Computed values

PBE+SOC predicts that In3Mg [Pm-3m] has a calculated E_gap of 0.0 eV.

r²SCAN predicts that L12 NbRu3 [Pm-3m] (at 7.5 GPa) has a N(E) within ~0.2 eV of EF of 1.033 states/eV per atom, a Fermi-surface average of vF of 5.230 10⁵ m/s, a G_VRH of 145.0 GPa, an E_Hill of 378.4 GPa, an elastic tensor component C11 of 448.4 GPa and an elastic tensor component C12 of 260.6 GPa.

LDA predicts that NbAl2MgO6 [R32] has a volume of 9 Å³ per atom.

PET-MAD-S 1.6 (machine-learned potential) gives ZnMgF4 [Cmmm] (-0.8% strain applied along the [010] axis) (remark: without LO-TO splitting) a highest phonon wavenumber at q = 0 (without LO–TO splitting) of 527 cm-1.

MACE-MPA-0 (machine-learned potential) gives yttrium tantalate [Cmc21] (under an applied pressure of 10 GPa) a volume of 12 Å³ per atom. When YTaO4 (P2/c) at ambient pressure is measured, the volume is 12.21 Å³/atom (diffraction).

HSE06 predicts that PbSiP2 [P3m1] (under an applied pressure of 4 GPa) (remark: doubtful: the step to a band edge, which was taken from another method's bands, may not hold here) has a calculated E_gap of 0.1 eV.

r2SCAN+rVV10 gives TiVSi2 [Cmmm] a N(E) within ~0.2 eV of EF of 0.590 states/eV per atom.

PBE gives PbCs4Cl6 [R-3c] (under biaxial strain of -2.4% in the (11-20) plane, other dimensions fixed) (remark: doubtful) a hole conductivity effective mass (directional harmonic mean) of 4.693 m_0.

r²SCAN predicts that HfW2MoN4 [P-3m1] (+1.5% biaxial strain in the (10-10) plane) has a calculated E_gap of 0.0 eV.

PBEsol predicts that Al3Ta3C5 [P63/mmc] has a N(E) within ~0.4 eV of EF of 0.258 states/eV per atom.

LDA gives hcp lanthanum [P63/mmc] (+3% biaxial strain parallel to (0001)) (remark: doubtful) a N(E) within ~0.2 eV of EF of 1.772 states/eV per atom and a strain-induced change in total energy of 6.313 meV atom⁻¹.

MACE-MPA-0 (machine-learned potential) gives Ga2NAs [Cm] (-0.5% biaxial strain in the (001) plane) a volume of 17 Å³ per atom.

PBEsol gives α-PbO2-type titanium dioxide (remark: without LO-TO splitting) a highest phonon wavenumber at q = 0 (without LO–TO splitting) of 804 cm-1. In experiments on TiO2 (rutile, P42/mnm), the highest zone-centre phonon is 826 cm⁻¹ (B2g, highest Raman-active mode).

PET-OMAD-S (machine-learned potential) gives In5P4As [I-4m2] a volume of 26 Å³ per atom.

PET-OMat-S (machine-learned potential) gives Mo3Ru5 [R32] an elastic tensor component C44 of 92.13 GPa, a Poisson's ratio (Voigt–Reuss–Hill average) of 0.407, a longitudinal sound speed in the polycrystalline material of 5.471 km/s, a polycrystalline transverse sound velocity of 2.167 km/s and a Debye temperature from elastic constants of 298.0 K.

r²SCAN predicts that SnSi6C7 [R3m] (+2% biaxial strain in the (0001) plane) has an out-of-plane strain ε⊥ for the (0001) orientation of -0.401 %.

WC gives In2KCAs [P4mm] (lattice parameters set to KIn2CP values) (remark: doubtful) a N(E) within ~0.2 eV of EF of 0.169 states/eV per atom.

PBE predicts that KRbCu2O3 [R-3m] (on the lattice of KRbSn2O3) has a ⟨dNN⟩ of 2.161 Å and a mean distance d_avg of the 3 nearest atoms from the Cu site of 1.825 Å.

WC predicts that alpha-tungsten trioxide [P4/ncc] has a total energy with respect to the P4/nmm structure of -4.48 meV atom⁻¹.

HSE06 predicts that cubic strontium titanate has a calculated E_gap of 3.4 eV. In the lab, it shows a band gap of 3.2 eV (powder, photoelectrochemical photocurrent spectrum).

PBEsol predicts that ZrSi2C2Sn [P3m1] has a ΔHf of 0.3 eV atom⁻¹.

PBE predicts that rhombohedral Bi [R-3m] (+3% shear strain between [0001] and [11-20]) has a strain-induced change in total energy of 0.813 meV atom⁻¹ and a shearing stress of 0.254 GPa.

PBE predicts that alumina [R-3] (-1.5% biaxial strain parallel to (0001)) has a volume of 9 Å³ per atom. Measurements on unstrained Al2O3 (R-3c) find a volume of 8.47 Å³/atom (diffraction).

LDA gives Sn2Re2S7Se [Pm] (remark: doubtful: it includes the strain energy of another functional's geometry) a ΔHf of -0.3 eV atom⁻¹.

PBE gives Sn3PbS4 [R-3m] (under an applied pressure of 6 GPa) a lattice parameter a of 4.035 Å, a unit-cell parameter c of 39.56 Å, a density of 6.176 g/cm³, a ⟨dNN⟩ of 2.844 Å, a d_min(Pb–first shell) of 2.907 Å and a maximum first-shell bond length around lead of 2.907 Å.

PBE+D3(BJ) gives W2Mo2Se7Te [P3m1] (+2% biaxial strain in the (0001) plane) a hole conductivity effective mass (directional harmonic mean) of 1.025 m_0, a strain-induced change in total energy of 10.40 meV atom⁻¹ and an average in-plane stress (σxx + σyy)/2 (tensile > 0) of 4.059 GPa.

SCAN gives RuAgK2F6 [Fm-3m] a N(E) within ~0.2 eV of EF of 0.758 states/eV per atom, a spin polarization P close to the Fermi level of -100 % and a highest spin moment of any atom of 0.848 μB.

GW (G0W0 from PBE) gives cubic perovskite rubidium zinc fluoride [Pm-3m] ([110], [001] shear strain component = +2.25%) a calculated lowest direct bandgap of 8.315 eV.

SevenNet-l3i5 (machine-learned potential) gives Ti2HfSr3O9 [P4/mmm] (remark: without LO-TO splitting) a highest phonon wavenumber at q = 0 (without LO–TO splitting) of 739 cm-1.

PBE gives TiNi [R-3m] a density of 6.376 g/cm³, a ⟨dNN⟩ of 2.594 Å, a lattice parameter a of 2.815 Å, a unit-cell parameter c of 12.13 Å and a minimum Ni–neighbor distance d_min of 2.594 Å. In the lab, TiNi (austenite, Pm-3m) shows a density of 6.45 g/cm³.

SevenNet-0 (machine-learned potential) gives GePbCSn [P3m1] a ΔHf of 0.6 eV atom⁻¹.

PET-OMat-S (machine-learned potential) gives L12 Cu3Au (-1.6% biaxial strain parallel to (001)) a volume of 13 Å³ per atom. In the lab, unstrained Cu3Au (Pm-3m) shows a volume of 13.08 Å³/atom (diffraction).